| Compound | Space group | System | Theory | Remark | Result |
|---|---|---|---|---|---|
| LiPt₃AlSi₅ | Imm2 | - | r2SCAN meta-GGA | - | formation energy -0.5 eV/atom |
| RbNa₂Al₃Ti₆N₁₂ | P3̄m1 | - | r²SCAN+rVV10 | - | magnetic moment 0.0 μB/atom |
| Ca4Fe14O25 | C2 | - | r²SCAN+U | - | formation energy -2.0 eV/atom |
| lutetium sesquitelluride (Lu₂Te₃) | R3̄m | - | r²SCANh | - | magnetic moment 0.0 μB/atom |
| GaCrMo2O8 | Immm | - | r2SCAN meta-GGA | - | volume 10 Å³/atom |
| BeGa₂GeN₄ | Pmn2₁ | - | a fit to the RPA's screening (on r²SCAN's bands) | - | inverse range of the screening 1.43 Å⁻¹ |
| (102)-oriented Ga₄SnGeS₂ surface | I4̄ | - | r2SCAN meta-GGA | - | surface energy 0.6 J/m2 |
| (202̄1)-oriented Ba₄Eu₄Zn₃PtO₁₅ surface | P6₃mc | - | r2SCAN meta-GGA | may be polar | surface energy 1.1 J/m2 |
| Ba8Bi3SbSe2 | C2 | - | r2SCAN meta-GGA | - | formation energy -1.5 eV/atom |
| YCuMg3S5 | P3m1 | - | r2SCAN meta-GGA | - | density 3.38 g/cm³; energy above competing phases 64 meV/atom; cohesive energy 4.38 eV/atom |
| Ta48MnSi15 | P1 | - | r2SCAN meta-GGA | - | density 14.17 g/cm³; energy above competing phases 17 meV/atom; cohesive energy 7.55 eV/atom; states at Fermi level 0.57 per eV per atom |
| Hg3ZnTe4 | I-42m | start: HSE06 | GW (G0W0@HSE06) | - | calculated band gap 0.6 eV |
| BeNi7Se15S | Cm | - | HSE06 hybrid DFT | - | calculated band gap 1.3 eV |
| ZnInO(PO₄) | P2₁2₁2₁ | - | r²SCAN+rVV10 | - | density 5.08 g/cm³; cohesive energy 4.90 eV/atom |
| Pd2AuAl | P4/mbm | (210) surface | r2SCAN meta-GGA | - | work function 4.8 eV |
| B₂CS | I4̄2d | - | r2SCAN meta-GGA | - | formation energy -0.2 eV/atom |
| barium hexagallate (BaGa₁₂O₁₉) | P6₃mc | (0001) surface plane | r2SCAN meta-GGA | may be polar | surface energy 1.2 J/m2 |
| SrLaTe₂ | P4/mmm | - | r²SCAN+rVV10 | - | volume 35 Å³/atom |
| K₇Ti₄ON₇ | Pmc2₁ | - | r²SCANh | - | volume 19 Å³/atom |
| V₂B₅ | Fmmm | nonmagnetic calculation | r2SCAN meta-GGA | - | formation energy -0.6 eV/atom |
| (001)-oriented TiAl3-type VPt₃ surface | - | - | r2SCAN meta-GGA | - | work function 4.9 eV |
| Ni₈Cr₂O₁₁ | P1̄ | - | r²SCAN+U | - | largest atomic moment 2.47 μB; lead of parallel spins over the best other order -68 meV per magnetic atom |
| TiSn₄Ge₃O₁₂ | I4̄2d | - | DD-RSH-CAM with spin-orbit coupling | - | calculated band gap 4.2 eV |
| (110)-oriented BaCaH₄ surface | Pnma | - | r2SCAN meta-GGA | perhaps lowered by a distortion | surface energy 0.4 J/m2 |
| Tl₂HfO₃ | P2₁/m | - | r2SCAN meta-GGA | - | volume 22 Å³/atom |
| potassium bismuthate (KBiO₃) | Cmcm | - | the study of doping limits (r²SCAN, against HSE06's band edges) | - | n-type doping limit below the conduction-band bottom -0.21 eV |
| Cs₆AlSb₃ | P2₁/m | - | G0W0@r²SCAN (with r²SCAN's spin-orbit coupling added) | - | calculated least direct gap by G0W0 with spin-orbit coupling 1.74 eV; calculated excess of the least direct gap over the band gap by G0W0 with spin-orbit coupling 0.15 eV |
| GeSi₂ | C222₁ | - | r²SCAN+rVV10 | - | density 3.17 g/cm³; energy above competing phases 82 meV/atom; cohesive energy 4.48 eV/atom |
| SrBe3O4 | P-62c | (10-10) surface | the study of adsorption in HSE06+D4 (starting from r²SCAN's structures) | - | adsorption energy of F by HSE06+D4 1.36 eV |
| Ni2SiP5 | C2/m | (011) surface, no spin | r2SCAN meta-GGA | - | surface energy 1.0 J/m2 |
| L10 MnPd | P4/mmm | - | r2SCAN meta-GGA | - | formation energy -0.5 eV/atom |
| CaHfSiO₅ | C2/c | - | a hybrid's calculation of manganese's light (HSE06 ΔSCF on r²SCAN+U's structure, scaled to measurement) | - | energy of Mn²⁺'s emission 1.98 eV |